Calculated properties

formula & space group & experiment & theory & remark & result \\
\hline
HAlO$_{2}$ & R3m & HAlO2 (Pnma): volume = 7.38 Å³/atom (diffraction) & HSE06 & - & V/N 7.9 A^3/atom \\
B4Al2PSb5 & P3m1 & - & r2SCAN & - & V/N 20.2 A^3/atom \\
Cd$_{3}$SnS$_{3}$Se & R3m & - & AM05 & doubtful: it includes the strain energy of another functional's geometry & E$_{form}$ -0.44 eV atom⁻¹ \\
La$_{2}$AgCu & Fm-3m & - & MACE-MPA-0 (machine-learned potential) & - & modulus of rigidity (Hill average) 15.49 GPa; Young's modulus E in the Hill approximation 42.05 GPa; elastic constant C$_{11}$ 64.11 GPa; elastic constant C$_{12}$ 41.54 GPa; elastic constant C$_{44}$ 19.15 GPa; ν$_{H}$ 0.357 \\
CuGaTeSe & Cc & - & PBEsol+D3(BJ) & - & mixing energy relative to CuGaSe$_{2}$ and CuGaTe$_{2}$ in the I-42d structure 8.813 meV atom⁻¹ \\
BaMgAu$_{2}$Zn & F222 & - & rVV10 & - & DOS within ~0.4 eV of E$_{F}$ 0.454 states/eV per atom \\
Al$_{7}$As$_{2}$Sb$_{5}$ & R3m & - & HSE06 & - & V/N 27.5 A^3/atom \\
CuHg2InTe4 & Cm & - & WC & - & calculated bandgap energy 0.00 eV \\